First-principles data

| Compound | Symmetry | observed | Method | Remark | Result |
|---|---|---|---|---|---|
| potassium lithium yttrium fluoride K2LiYF6 | Fm-3m | - | DFT-HSE06 | - | theoretical band gap 9.1 eV |
| LiSc2Si2 | P4/mbm | - | DFT-PBE | - | net magnetic moment 0.0 μB per atom |
| silver magnesium aluminum sulfide AgMg2AlS4 | Pmn21 | - | DFT-r2SCAN | - | density 2.94 g/cm³; energy above competing phases 7 meV/atom; cohesive energy 4.00 eV/atom |
| Li2AuP | Pnma | - | DFT-HSE06 | - | net magnetic moment 0.0 μB per atom |
| Li2TiTeO6 | Pnn2 | band gap = 3.67 eV | DFT-PBE | - | theoretical least direct gap 2.42 eV |
| calcium manganese phosphide CaMn2P2 | I4/mmm | - | DFT-r2SCAN | - | net magnetic moment 0.0 μB per atom |
| rubidium lead tin oxide Rb2PbSnO3 | R3m | - | r2SCAN+rVV10 | - | net magnetic moment 0.0 μB per atom |
| SnSe2 | I-42d | SnSe2 (P-3m1): smallest direct gap = 1.62 eV (optical measurement); SnSe2 (trigonal, P-3m1): density = 6.01 g/cm³ | DFT-HSE06 | - | theoretical least direct gap 2.33 eV; density 4.56 g/cm³; energy above competing phases 19 meV/atom |
| CsCr5Se8 | C2/m | - | r2SCAN, averaged at 300 K | - | mean hole mass 1.56 mₑ |
| InSbSe3 | R3m | InSbSe3 (α, orthorhombic): density = 6.07 g/cm³ | rev-vdW-DF2 | - | density 5.47 g/cm³; energy above competing phases 41 meV/atom |
| lanthanum cobalt oxide LaCoO3 | P-1 | LaCoO3 (R-3c): density = 7280 kg/m³ (298 K, theoretical density from lattice constants); LaCoO3 (perovskite, R-3c): band gap = 0.5 eV (low-spin state, t2g to eg gap) | DFT-HSE06 | - | theoretical least direct gap 2.63 eV; density 7.21 g/cm³ |
| terbium nickel antimonide Tb2Ni3Sb4 | P-4m2 | - | DFT-r2SCAN | 4f moments left out | net magnetic moment 0.0 μB per atom |